Calculated properties

Ge1 Li4 O4 (Fmm2, orthorhombic) by a learned potential, on a structure that the potential relaxed and DFT didn't -> V_MLIP (MLIP-relaxed geometry, not DFT-relaxed) 9.57 Å3/atom, formation energy from a machine-learning potential on its own relaxed structure without DFT relaxation -2.222 eV per atom, MLIP energy above competing phases (MLIP-relaxed structure, no DFT relaxation) 60 meV atom⁻¹ [lab value: Ge1 Li4 O4 (Cmcm): volume = 9.60 Å³/atom (diffraction)]
wurtz-stannite Ag₂HgGeS₄ (Pmn2₁, orthorhombic) by DFT-HSE06 -> computed VBM–CBM gap 1.35 eV
F6 Fe1 V1 (R-3, rhombohedral) by r²SCAN+U -> volumetric mass density 3.66 g/cm3
orthorhombic YNiO₃ perovskite by DFT-r2SCAN -> largest local moment 0.94 μ_B, saturation magnetic polarisation J_s 0.22 T, absolute value of the spin polarization at E_F 100 %, energy gain of the FM state over the most stable alternative spin configuration 27 meV per magnetic atom [lab value: YNiO3 (monoclinic perovskite, P21/c): ordered moment = 0.7 μB (for Ni, Ni4+ site of charge-disproportionated structure)]
Ca3 Mo1 O6 (R-3, rhombohedral) by DFT-r2SCAN -> volumetric mass density 3.76 g/cm3, formation energy with respect to competing phases -1 meV atom⁻¹, E_coh per atom 5.83 eV per atom
O4 Pb1 S1 (C2/m, monoclinic) by DFT-PBE -> mean atomic volume 18.0 Å3/atom
B1 Co1 Fe2 (Pna2₁, orthorhombic) by DFT-PBE -> volumetric mass density 7.78 g/cm3, formation energy with respect to competing phases 14 meV atom⁻¹, E_coh per atom 5.50 eV per atom, electronic density of states at the Fermi level N(E_F) 0.57 per eV per atom
Ir3 Lu1 (Pm-3m, cubic) by DFT-r2SCAN -> ΔE_f -0.55 eV per atom
Cr1 Nb1 O4 (I4₁md, tetragonal) by DFT-r2SCAN -> mean atomic volume 10.9 Å3/atom
KLuS2 (P63/mmc) by DFT-r2SCAN -> volumetric mass density 4.61 g/cm3, formation energy with respect to competing phases 45 meV atom⁻¹, E_coh per atom 4.87 eV per atom
Ba1 Co2 Nd1 O6 (P4/mmm, tetragonal) by DFT-PBE -> volumetric mass density 7.13 g/cm3, formation energy with respect to competing phases 104 meV atom⁻¹, electronic density of states at the Fermi level N(E_F) 0.85 per eV per atom
Ga4 Hg1 P4 Se1 (R3m, rhombohedral) by DFT-r2SCAN (remark: the crystal is unstable) -> energy liberated on incorporation of O₂ 6.45 eV per molecule
Ba1 Sn1 (Pm-3m, cubic) by DFT-PBE -> mean atomic volume 38.3 Å3/atom [lab value: Ba1 Sn1 (Cmcm): volume = 38.53 Å³/atom (diffraction)]
CeIr2B2 (Fddd) by DFT-r2SCAN -> ΔE_f -0.83 eV per atom
Cl1 F2 V1 (P4₂/mnm, tetragonal) by r²SCAN+U -> ΔE_f -2.59 eV per atom
CoNi3Si2 (P-3m1) by DFT-r2SCAN -> ΔE_f -0.42 eV per atom
Eu1 F3 H1 Mg1 (Cmc2₁, orthorhombic) by DFT-r2SCAN -> computed minimum direct energy gap 1.45 eV
C9 Cl8 Mn3 Na2 (P-3m1, trigonal) by r²SCAN+rVV10 (remark: the magnetic order is undecided) -> magnetic moment per atom 0.23 Bohr magnetons per atom
Na2LiBiF6 (Pmn21) by a learned potential, on a structure that the potential relaxed and DFT didn't -> V_MLIP (MLIP-relaxed geometry, not DFT-relaxed) 12.96 Å3/atom, formation energy from a machine-learning potential on its own relaxed structure without DFT relaxation -2.741 eV per atom, MLIP energy above competing phases (MLIP-relaxed structure, no DFT relaxation) 58 meV atom⁻¹
colquiriite LiCaAlF₆ by DFT-PBE -> magnetic moment per atom 0.00 Bohr magnetons per atom
Fe1 Ni2 O4 (Fd-3m, cubic) by DFT-r2SCAN -> volumetric mass density 5.73 g/cm3, formation energy with respect to competing phases -10 meV atom⁻¹, E_coh per atom 4.98 eV per atom, electronic density of states at the Fermi level N(E_F) 0.37 per eV per atom
Ca2 Mn3 O8 (C2/m, monoclinic), element: Mn by PBEsol+U+V -> average Hubbard interaction ⟨U⟩ by the linear-response (LR) method 7.35 eV, mean linear-response V (metal–ligand) 1.19 eV, PBEsol+U+V d-orbital weight at the VBM 6 %
Mo2 O11 Pa2 (C2/m, monoclinic) by DFT-r2SCAN -> magnetic moment per atom 0.00 Bohr magnetons per atom
Au1 F4 Ni1 (P2/m, monoclinic) by r²SCAN+U -> largest local moment 1.73 μ_B, saturation magnetic polarisation J_s 0.00 T, energy gain of the FM state over the most stable alternative spin configuration -1 meV per magnetic atom